First-principles data

| Formula | Symmetry | System | Functional | Volume [Å³/atom] | lab value |
|---|---|---|---|---|---|
| NaAgAu2O2 | Cmme | 2 + 2 superlattice | AM05 | 17.9 | - |
| MnCrNi₂As₂ | Pm, #6 | (2,2) superlattice | PET-OMat-S (machine-learned potential) | 13.4 | - |
| ordered Hf₀.₅Zr₀.₅Cl₄ | P1̄, #2 | (2,2) superlattice | r2SCAN+D3(BJ) | 27.1 | - |
| Ag | Fm-3m | - | GGA-PBE | 17.8 | volume 17.06 Å³/atom (diffraction) |